Q: What does r2SCAN give for CaSc$_2$HfO$_6$ (#148) (remark: without LO-TO splitting)?
A: The highest optical phonon frequency at Γ is 643 1/cm.

Task: estimate the r2SCAN result for ordered Mg$_{0.5}$Cd$_{0.5}$SiSbAs (#5).
Answer: hole conductivity effective mass (directional harmonic mean) 0.202 m_e, frequency of the highest optical mode at Γ in the computed cell 362.7 1/cm and energy of mixing ΔE$_{mix}$ (reference states: MgCdSi$_2$As$_4$ and MgCdSi$_2$Sb$_4$, both in space group I$\bar{4}$) 26.29 meV/atom

Q: What does HSE06 give for LuInSe2 (Amm2)?
A: The formation energy from the elements is -1.22 eV atom⁻¹.

Task: estimate the GFN1-xTB (tight binding) result for SnGeSi (P3m1) (+2% biaxial strain in the (0001) plane).
Answer: elastic strain energy 6.985 meV/atom and direction-averaged in-plane stress σ$_{ip}$ (positive for tension) 2.140 GPa

Task: estimate the SCAN result for ScInTe2 (P63/mmc).
Answer: DOS within ~0.2 eV of E$_F$ 0.151 states/eV per atom

Q: What does DD-RSH-CAM give for ordered Mg$_{0.5}$Hg$_{0.5}$O (#166) (+2.4% uniaxial strain along [0001])?
A: The calculated band gap E$_g$ is 3.83 eV.

Task: estimate the LDA result for ScSn$_2$NbO$_6$ (#38).
Answer: calculated smallest direct gap 2.235 eV

Q: What does HSE06 give for ordered Mg$_{0.25}$Hg$_{0.75}$S$_{0.5}$Te$_{0.5}$ (#6) (-0.8% biaxial strain in the (001) plane)?
A: The calculated smallest direct gap is 0.385 eV.

Q: What does r2SCAN give for Ba$_2$Au (#164)?
A: The DOS within ~0.4 eV of E$_F$ is 0.859 states/eV per atom.

Q: What does SevenNet-0 (machine-learned potential) give for Ba$_2$Ni (#166)?
A: The frequency of the highest optical mode at Γ in the computed cell is 94.55 1/cm.

Q: What does r2SCAN give for ordered In$_{0.4}$Ga$_{0.4}$Al$_{0.2}$P (#44)?
A: The In–neighbour distance averaged over the 4 closest atoms is 2.538 angstrom.

Task: estimate the B3LYP result for B$_5$PAsSb$_3$ (#160) (+0.75% biaxial strain in the (10-10) plane).
Answer: calculated smallest direct gap 2.250 eV

Task: estimate the HSE06 result for HfPt2Si2 (I4/mmm) (remark: without LO-TO splitting).
Answer: highest optical phonon frequency at Γ 558 1/cm

Q: What does r2SCAN give for GdTeF (#129)?
A: The formation energy from the elements is -2.80 eV atom⁻¹.

Task: estimate the rVV10 result for LaScIn2O6 (R-3).
Answer: calculated band gap E$_g$ 2.68 eV

Q: What does r2SCAN give for ordered Na$_{0.5}$K$_{0.5}$TaS$_2$ (#164)?
A: The mass per unit volume is 6.110 g/cm³, the nearest-neighbor distance averaged over all atoms is 2.612 angstrom, the lattice parameter a is 3.414 angstrom, the lattice parameter c is 14.87 angstrom and the average distance from the K site to its 6 nearest neighbors is 3.078 angstrom.

Q: What does MEAM (force field) give for 27R-SiC (+3% uniaxial strain along [1-100], other dimensions held)?
A: The elastic strain energy is 12.53 meV/atom and the tension-positive uniaxial stress is 12.72 GPa.

As measured, CaAu2Si2 (I4/mmm) has a volume of 18.70 Å³/atom (diffraction).
Task: estimate the HSE06 result for CaAu2Si2 (Fmmm).
Answer: V/N 18.9 Å³/atom

Q: What does LDA give for B19 VPt?
A: The formation energy from the elements is -0.57 eV atom⁻¹.

Task: estimate the optPBE-vdW result for ordered MgS$_{0.25}$Se$_{0.75}$ (#221) (+0.8% uniaxial strain along [110]).
Answer: V/N 20.3 Å³/atom

Q: What does HSE06 give for LaCu2Si (R-3m)?
A: The K$_0$ is 88 GPa.

Q: What does HSE06 give for MgTiCuZn (#216) (at 20 GPa)?
A: The V/N is 13.2 Å³/atom.

Task: estimate the PET-OMat-S (machine-learned potential) result for NbRh2Al3 (P4/mmm) (-2% biaxial strain in the (001) plane).
Answer: elastic strain energy 9.103 meV/atom and direction-averaged in-plane stress σ$_{ip}$ (positive for tension) -5.021 GPa

In experiments on unstrained Ga2S3 (Cc), the volume is 21.34 Å³/atom (294 K, diffraction).
Task: estimate the HSE06 result for monoclinic Ga$_2$S$_3$ (#9) (-1% uniaxial strain along [010]).
Answer: V/N 22.2 Å³/atom

Task: estimate the PBEsol result for PdAuAgIn$_2$ (#156).
Answer: DOS within ~0.2 eV of E$_F$ 0.388 states/eV per atom, C$_{11}$ 131.1 GPa, C$_{12}$ 108.6 GPa, C$_{13}$ 70.11 GPa, C$_{33}$ 175.4 GPa and C$_{44}$ 25.58 GPa

Q: What does PBEsol+DMFT give for FeRu$_3$Pt$_4$ (#139) (remark: not the ground state)?
A: The largest lasting magnetic moment of any d shell in the paramagnetic regime is 2.634 Bohr magnetons and the maximum short-time (τ = 0) d-shell moment is 2.843 Bohr magnetons.

Q: What does PBEsol+DMFT give for Ti2Si (I4/mcm)?
A: The largest lasting magnetic moment of any d shell in the paramagnetic regime is 0.078 Bohr magnetons, the maximum short-time (τ = 0) d-shell moment is 1.645 Bohr magnetons and the QP mass enhancement is 1.169.

Q: What does HSE06 give for half-Heusler YNiBi (F-43m) (at 8 GPa)?
A: The calculated band gap E$_g$ is 0.36 eV.

Q: What does r2SCAN give for ordered Nb$_2$Ge$_{0.5}$Si$_{0.5}$N (#187)?
A: The calculated band gap E$_g$ is 0.00 eV.

Task: estimate the LDA result for Cs2PbSe2O8 (R-3m).
Answer: V/N 16.8 Å³/atom

Task: estimate the PET-OMat-S (machine-learned potential) result for ordered In$_{0.5}$Al$_{0.5}$Sb (#156) (-1.5% biaxial strain in the (0001) plane).
Answer: elastic strain energy 4.482 meV/atom and direction-averaged in-plane stress σ$_{ip}$ (positive for tension) -1.485 GPa

Task: estimate the PBEsol result for ordered VMo$_{0.75}$W$_{0.25}$ (#69).
Answer: longitudinal wave speed c$_L$ in a polycrystal 6.011 km s⁻¹, transverse sound velocity v$_t$ of the polycrystalline aggregate 2.922 km s⁻¹ and θ$_D$ from elastic constants 404.0 K